Simulation summary

Within HSE06, NbXeF7 in P-1 is found to have a theoretical least direct gap of 5.03 eV.
tungsten disulphide in R3m was studied in HSE06+D3, where its theoretical least direct gap equals 2.50 eV, its theoretical band gap with spin-orbit coupling equals 1.18 eV, its density equals 8.21 g/cm³ and its energy above competing phases equals -910 meV/atom. When it is measured, the smallest direct gap is 2.06 eV (3R, 77 K, A exciton transition energy, exciton binding not added), the optical gap is 2.07 eV (3R) and the density is 7.73 g/cm³ (3R).
Within HSE06, Hg₉Cd₉Zn₂Te₄S₁₆ in P2 is found to have a theoretical least direct gap of 0.99 eV and a theoretical band gap with spin-orbit coupling of 0.87 eV.
copper(I) oxide in Pn-3m was studied in HSE06, where its theoretical least direct gap equals 1.96 eV, its density equals 6.05 g/cm³ and its energy above competing phases equals -13 meV/atom. Measurements on it find a band gap of 2.06 eV (cuprite) and a density of 6 g/cm³ (293 to 298 K).
Ca₂MnTiO₆ in P2₁/c was studied in HSE06, where its theoretical least direct gap equals 2.49 eV.
Within HSE06, Y₂Pt₂O₇ in Fd-3m is found to have a theoretical least direct gap of 3.61 eV.
La₂MoO₆ in I4₁/acd was studied in HSE06, where its theoretical least direct gap equals 4.14 eV and its theoretical band gap with spin-orbit coupling equals 4.00 eV. Experimentally, it has an optical gap of 3.65 eV (at an unstated temperature, by reflection spectroscopy, on a powder).
Within HSE06, CuInTe2 in P41212 is found to have a theoretical least direct gap of 1.04 eV. Experiment gives CuInTe2 (I-42d) a band gap of 1.06 eV.
Within HSE06, MnV₂Se₃ in P6₃/mmc is found to have a theoretical least direct gap of 2.44 eV and a theoretical band gap with spin-orbit coupling of 2.43 eV.
LiMg₂GaTe₄ in Pmn2₁ was studied in HSE06, where its theoretical least direct gap equals 2.82 eV and its theoretical band gap with spin-orbit coupling equals 2.34 eV.
Within r2SCAN, Cr₂ZrN₄ in Pbcn is found to have a theoretical least direct gap of 0.76 eV.
BeSiAs2 in P-4m2 was studied in r2SCAN, where its theoretical least direct gap equals 1.23 eV.
α-cristobalite germania in P4₁2₁2 was studied in HSE06, where its theoretical least direct gap equals 5.50 eV, its density equals 3.71 g/cm³ and its energy above competing phases equals 15 meV/atom. In the lab, GeO2 (phase not stated) shows a density of 4.228 g/cm³ (given as specific gravity). In the lab, GeO2 (rutile, P42/mnm) shows a band gap of 4.68 eV (10 K, optical absorption).
InSCl in F-43m was studied in HSE06, where its theoretical least direct gap equals 2.93 eV and its theoretical band gap with spin-orbit coupling equals 2.91 eV.
CaCdHf₂O₆ in R3 was studied in HSE06, where its theoretical least direct gap equals 4.78 eV.
Within HSE06, defect chalcopyrite zinc indium telluride is found to have a theoretical least direct gap of 1.73 eV and a theoretical band gap with spin-orbit coupling of 1.42 eV. In the lab, it shows a smallest direct gap of 1.87 eV (reflectivity) and a band gap of 1.4 eV (indirect, photoconductivity).
YInTe₂ in R-3m was studied in HSE06, where its theoretical least direct gap equals 1.26 eV and its theoretical band gap with spin-orbit coupling equals 0.18 eV.
Within HSE06, GaRh₃O₆ in R-3 is found to have a theoretical least direct gap of 2.83 eV.
BaSiBO₄F in Cc was studied in HSE06, where its theoretical least direct gap equals 7.96 eV.
Within HSE06+D3, InAl3S6 in R3m is found to have a theoretical least direct gap of 3.01 eV, a theoretical band gap with spin-orbit coupling of 2.47 eV, a density of 3.24 g/cm³ and an energy above competing phases of 58 meV/atom.
SrScGaSiO₆ in P2₁/c was studied in HSE06, where its theoretical least direct gap equals 6.27 eV and its theoretical band gap with spin-orbit coupling equals 6.26 eV.
InClF2 in Cmcm was studied in HSE06, where its theoretical least direct gap equals 3.34 eV.
Within HSE06, LiCa₄B₃N₆ in Im-3m is found to have a theoretical least direct gap of 4.22 eV.
Within HSE06, Cu₃ZnScTe₄ in P-43m is found to have a theoretical least direct gap of 2.13 eV.